Computed values

We ran PBEsol on Zr3PtNiAgAl3 (P-6) (remark: without LO-TO splitting) and found that its highest zone-center phonon frequency is 334 cm-1.
We ran MEAM (force field) on Co3Pd5 (P4/mmm) (remark: without LO-TO splitting) and found that its highest zone-center phonon frequency is 322 cm-1.
We ran LDA on TlLiHgTe2 (I-4m2) (remark: without LO-TO splitting) and found that its highest zone-center phonon frequency is 269 cm-1.
We ran PBEsol on SiO2 (P21/c) (-2.25% biaxial strain in the (100) plane) (remark: without LO-TO splitting) and found that its highest zone-center phonon frequency is 1243 cm-1. Experimentally, unstrained SiO2 (rutile (stishovite), P42/mnm) has a highest zone-centre phonon of 967 cm⁻¹ (Raman scattering).
When BaCaPH (P63mc) is calculated with MACE-MPA-0 (machine-learned potential) (remark: without LO-TO splitting), the highest zone-center phonon frequency is 880 cm-1.
When C6H8N2O4S (P21/m) is calculated with rVV10 (remark: without LO-TO splitting), the highest zone-center phonon frequency is 3231 cm-1.
We ran PET-MAD-S 1.6 (machine-learned potential) on La5ScSb6 (C2/m) (remark: without LO-TO splitting) and found that its highest zone-center phonon frequency is 136 cm-1.
We ran PET-OMat-S (machine-learned potential) on Ni5Pd (P4/mmm) (remark: without LO-TO splitting) and found that its highest zone-center phonon frequency is 277 cm-1.
We ran PBEsol on LaFe2CoC (P4/mmm) (remark: without LO-TO splitting) and found that its highest zone-center phonon frequency is 509 cm-1.
When Cd4Hg2S5Se (P3m1) is calculated with Stillinger-Weber (force field) (remark: without LO-TO splitting), the highest zone-center phonon frequency is 378 cm-1.
When ordered Mg0.5Zn0.5LaIn (Immm) is calculated with PBEsol (remark: without LO-TO splitting), the highest zone-center phonon frequency is 239 cm-1.
When ordered GaSe0.5S0.5 (R3m) is calculated with r²SCAN+D3(BJ) (remark: without LO-TO splitting), the highest zone-center phonon frequency is 343 cm-1. When GaSe0.5S0.5 (alloy, layered hexagonal, P63/mmc) is measured, the highest zone-centre phonon is 340 cm⁻¹ (Raman spectroscopy).
When Co4AgSn5 (P4/mmm) is calculated with PET-OMat-S (machine-learned potential) (remark: without LO-TO splitting), the highest zone-center phonon frequency is 183 cm-1.
We ran SevenNet-0 (machine-learned potential) on Al7NP3As3 (R3m) (remark: without LO-TO splitting) and found that its highest zone-center phonon frequency is 642 cm-1.
We ran PBEsol on SrSbAsO6 (P312) (remark: without LO-TO splitting) and found that its highest zone-center phonon frequency is 685 cm-1.
When YTa3O9 (Pnma) (on the lattice of LaTa3O9) is calculated with r2SCAN (remark: without LO-TO splitting), the highest zone-center phonon frequency is 885 cm-1.
When HgIrF6 (R-3) is calculated with SevenNet-0 (machine-learned potential) (remark: without LO-TO splitting), the highest zone-center phonon frequency is 534 cm-1.
We ran LDA on CO2 (P42/mnm) (remark: without LO-TO splitting) and found that its highest zone-center phonon frequency is 2385 cm-1. Experimentally, CO2 (alpha-CO2 (cubic), Pa-3) has a highest zone-centre phonon of 2344 cm⁻¹ (film, 65 K, infrared transmission spectroscopy).
When Mg3Al2Se6 (R3) is calculated with PBEsol (remark: without LO-TO splitting), the highest zone-center phonon frequency is 354 cm-1.
When HfTaVN3 (P3m1) is calculated with PET-OMAD-S (machine-learned potential) (remark: without LO-TO splitting), the highest zone-center phonon frequency is 608 cm-1.
We ran Stillinger-Weber (force field) on ordered Hg0.25Zn0.75Se0.75Te0.25 (P3m1) (remark: without LO-TO splitting) and found that its highest zone-center phonon frequency is 326 cm-1.
We ran r2SCAN on L10 NiPd (P4/mmm) (remark: without LO-TO splitting) and found that its highest zone-center phonon frequency is 249 cm-1.
When Heusler VFe2Al (biaxial ε∥ = +0.5%, (001) plane) is calculated with PET-OMat-S (machine-learned potential) (remark: without LO-TO splitting), the highest zone-center phonon frequency is 376 cm-1.
We ran MACE-MPA-0 (machine-learned potential) on MnIr3Al2 (P4/mmm) (remark: not the ground state; without LO-TO splitting) and found that its highest zone-center phonon frequency is 364 cm-1.
We ran PET-OMat-S (machine-learned potential) on GdAuGe (P63/mmc) (remark: without LO-TO splitting) and found that its highest zone-center phonon frequency is 204 cm-1.
When Pt2Pb3 (P-3m1) is calculated with HSE12s (remark: without LO-TO splitting), the highest zone-center phonon frequency is 120 cm-1.
We ran HSE06+D3 on α-KrF2 (under an applied pressure of 4 GPa) (remark: without LO-TO splitting) and found that its highest zone-center phonon frequency is 536 cm-1.
When CdBiI (P21/m) is calculated with rVV10 (remark: without LO-TO splitting), the highest zone-center phonon frequency is 151 cm-1.
We ran PBEsol on WNi5Al4 (P4/mmm) (remark: without LO-TO splitting) and found that its highest zone-center phonon frequency is 350 cm-1.
We ran PET-OMat-S (machine-learned potential) on Cd10SSeTe8 (C2/m) (remark: without LO-TO splitting) and found that its highest zone-center phonon frequency is 214 cm-1.
We ran PBEsol on FeCo2Pd (P4/mmm) (remark: without LO-TO splitting) and found that its highest zone-center phonon frequency is 263 cm-1.
We ran PET-MAD-S 1.6 (machine-learned potential) on Mg3CuTi4N8 (P1) (remark: without LO-TO splitting) and found that its highest zone-center phonon frequency is 729 cm-1.